DFT results

MACE-MPA-0 (machine-learned potential) run on Cu2SnGeTe4 (Fmm2), on the lattice of Na2SnGeTe4 finished: softest optical mode frequency at q = 0 (negative if unstable) = -78.68 cm⁻¹
HSE06 run on Ba2SSe (P4/mmm) finished: calculated band gap = 2.98 eV
r2SCAN run on wolframite-type MgWO4 (P2/c), +2% biaxial strain in the (001) plane, other dimensions held finished: calculated lowest direct bandgap = 3.836 eV [measured: unstrained MgWO4 (wolframite, monoclinic, P2/c): band gap 4.06 eV]
PBEsol run on CsAsN2 (Fd-3m) finished: formation energy per atom = 0.22 eV atom⁻¹
PBEsol run on MgZn4Se5 (I-4m2) finished: softest optical mode frequency at q = 0 (negative if unstable) = 45.77 cm⁻¹, orientationally averaged electronic relative permittivity εr,∞ = 6.793, n_avg (long-wavelength limit, mean over directions) = 2.606, birefringence Δn (ne − no) = -0.032
PBEsol+DMFT run on Mn4Pd3Ni (P4/mmm) finished: maximum long-time d-shell magnetic moment in the paramagnetic phase = 3.978 μB, highest instantaneous on-site magnetic moment of the d electrons = 4.058 μB
r2SCAN run on LaHfIr2 (P4/mmm) finished: product of resistivity and electron mean free path in the ab plane = 11.31 10⁻¹⁶ Ω m², product of resistivity and electron mean free path along the c direction = 9.299 10⁻¹⁶ Ω m²
PBEsol run on Ga4AlP4As (Imm2), -0.8% biaxial strain in the (010) plane (remark: doubtful) finished: orientationally averaged electronic relative permittivity εr,∞ = 10.53, n_avg (long-wavelength limit, mean over directions) = 3.244
PET-OMat-S (machine-learned potential) run on C15 NbCr2 (Fd-3m), -1.6% uniaxial strain along [001] finished: elastic strain energy = 1.901 meV per atom, longitudinal stress in uniaxial tension (+) or compression (−) = -2.648 GPa
PBEsol run on GaN (P42/mnm), at 4 GPa finished: softest optical mode frequency at q = 0 (negative if unstable) = 69.71 cm⁻¹, Tr(κL)/3 at room temperature = 145.1 W/m-K, κL perpendicular to c at room temperature = 130.8 W/m-K, lattice contribution to the c-axis thermal conductivity at room temperature = 173.8 W/m-K, average κL at room temperature (isotopically pure) = 157.1 W/m-K [measured: GaN (P63mc): thermal conductivity 2 W/(cm K) (single crystal, 1e+18 carriers per cm³, in the basal plane, 298 K, n-type, laser flash); GaN (P63mc) at ambient pressure: thermal conductivity 2.4 W/(cm K); GaN (wurtzite, P63mc) at ambient pressure: thermal conductivity 225 W/(m K) (along c, low defect density, natural isotopes)]
r2SCAN run on TaV (Pm-3m), 1 + 1 superlattice finished: electron-phonon mass enhancement parameter λ = 1.258, electron mean free path (EMFP) at room temperature = 2.121 nm [measured: Ta0.5V0.5 (alloy, Im-3m): electron–phonon coupling constant 0.558 (by McMillan's formula, McMillan formula)]
HSE12 run on Hf3Pd (P4/mmm) finished: calculated band gap = 0.00 eV
r2SCAN+D3(BJ)-ATM run on CaTeO4 (P2/c), on the lattice of CaWO4 finished: softest optical mode frequency at q = 0 (negative if unstable) = 81.53 cm⁻¹, orientationally averaged electronic relative permittivity εr,∞ = 3.564, n_avg (long-wavelength limit, mean over directions) = 1.888
LDA run on half-Heusler VNiSb, at 2.5 GPa finished: net magnetization = 0.63 μB/atom
TM run on BeCdHgTe3 (Cm) finished: calculated band gap = 0.98 eV
HSE06 run on SnHgS2 (R3m) finished: V/N = 26.7 Å³/atom
SevenNet-0 (machine-learned potential) run on Zn4SeTe3 (P4/mmm) finished: V/N = 22.9 Å³/atom
rSCAN run on Ca2IrB (R3m) (remark: doubtful) finished: mean magnitude of the group velocity on the Fermi surface = 3.849 10⁵ m/s
PBEsol run on Cd4HgS4Te (I-4m2) (remark: doubtful: the gap is so narrow that the bands may be inverted) finished: me* = 0.05 m0
r2SCAN run on Be2Al2Si2P5N (P1), -3.6% uniaxial strain along [100] (remark: without LO-TO splitting) finished: top zone-centre optical mode = 691 cm⁻¹
r2SCAN run on InGa3As3N (Pm) finished: formation energy per atom = -0.34 eV atom⁻¹
r2SCAN run on Cu3AsS4 (P-43m), +1.6% biaxial strain in the (001) plane (remark: without LO-TO splitting) finished: top zone-centre optical mode = 320 cm⁻¹
HSE06 run on Ru2CoAl3 (P4/mmm) finished: c33 = 385.9 GPa, c44 = 128.9 GPa, Voigt-Reuss-Hill Poisson ratio ν_VRH = 0.245, longitudinal wave velocity of the polycrystalline aggregate = 7.164 km/s, transverse sound velocity vt of the polycrystalline aggregate = 4.163 km/s, elastic Debye temperature θD = 591.8 K
r2SCAN run on CaCu2Sn (R-3m) finished: theoretical density = 5.726 g cm⁻³, average nearest-neighbor distance ⟨dNN⟩ = 2.668 Å, lattice parameter a = 4.427 Å, c = 14.65 Å, mean Cu-site bond distance (CN = 10) = 2.852 Å